We ran DFT (r2SCAN) on Cd3GeHgTe6 [P-42_1m] and found that its lattice thermal conductivity along a at 300 K by the Boltzmann equation in r2SCAN is 1.22 W/(m K), its lattice thermal conductivity along b at 300 K by the Boltzmann equation in r2SCAN is 1.22 W/(m K), its lattice thermal conductivity along c at 300 K by the Boltzmann equation in r2SCAN is 1.06 W/(m K), its free path beyond which half of the heat is carried at 300 K by the Boltzmann equation in r2SCAN is 93.1 nm, its mean lattice thermal conductivity with one isotope of each element at 300 K by the Boltzmann equation in r2SCAN is 1.17 W/(m K) and its share of the heat-carrying phonons' scattering that is by four-phonon collisions at 300 K by the Boltzmann equation in r2SCAN is 18.4 %.
We ran r²SCAN+rVV10 on CMgN2 [R-3m] and found that its formation energy is -0.80 eV/atom. In the lab, it shows a formation enthalpy of -61 kcal/mol (298 K).
When tenorite (CuO) (temperature: 300) is calculated with r²SCAN+U (remark: without scattering by spins), the lattice thermal conductivity in its best direction at 300 K by the Boltzmann equation in r2SCAN+U is 69.51 W/(m K), the mean lattice thermal conductivity with one isotope of each element at 300 K by the Boltzmann equation in r2SCAN+U is 56.26 W/(m K), the lattice thermal conductivity along a at 300 K by the Boltzmann equation in r2SCAN+U is 68.18 W/(m K), the lattice thermal conductivity along b at 300 K by the Boltzmann equation in r2SCAN+U is 58.51 W/(m K) and the lattice thermal conductivity along c at 300 K by the Boltzmann equation in r2SCAN+U is 37.04 W/(m K). In experiments on it, the thermal conductivity is 17.7 W/(m K) (ceramic, 311 K, bulk density 6.76 g/cm3).
When Lu2O7Si2 [P4_12_12] (temperature: 300) is calculated with Boltzmann equation in r²SCAN, the mean lattice thermal conductivity at 300 K by the Boltzmann equation in r2SCAN is 6.59 W/(m K), the mean width of the phonons, as a share of their frequency, at 300 K by the Boltzmann equation in r2SCAN is 1.35 % and the share of the lattice thermal conductivity that is tunnelling between modes at 300 K by the Boltzmann equation in r2SCAN is 5.33 %. Measurements on Lu2O7Si2 (C2/m) find a thermal conductivity of 8.7 W/(m K) (polycrystal, 295 K, steady-state thermoreflectance).